LiHC2O2 (P-1): calculated and measured properties

### Volume
| source | value | notes |
|---|---|---|
| optB88-vdW | 9.82 Å³/atom | calculated |
| N12 | 9.816 Å³/atom | calculated |
| vdW-DF-C09 | 9.435 Å³/atom | calculated |
| hybrid DFT (HSE06) | 10.03 Å³/atom | calculated |
| PET-OMAD-S (machine-learned potential) | 9.879 Å³/atom | calculated |
| DFT (r2SCAN) | 9.73 Å³/atom | calculated |
| CHGNet 0.3.0+D3(BJ) (machine-learned potential) | 9.569 Å³/atom | calculated |
| r2SCAN+rVV10 | 9.48 Å³/atom | calculated |
| PET-MAD-S 1.6 (machine-learned potential) | 9.802 Å³/atom | calculated |
| DFT (PBEsol) | 9.743 Å³/atom | calculated |
| measured | 9.79 Å³/atom | 120 K, diffraction |